| Compound | Case | Functional | Calculated band gap [eV] | measured |
|---|---|---|---|---|
| wurtz-stannite Ag2ZnSiS4 | biaxial ε∥ = +1%, (001) plane | HSE06 | 2.6 | unstrained Ag2ZnSiS4 (Pc): optical gap 3.28 eV (at an unstated temperature, by diffuse reflectance spectroscopy) |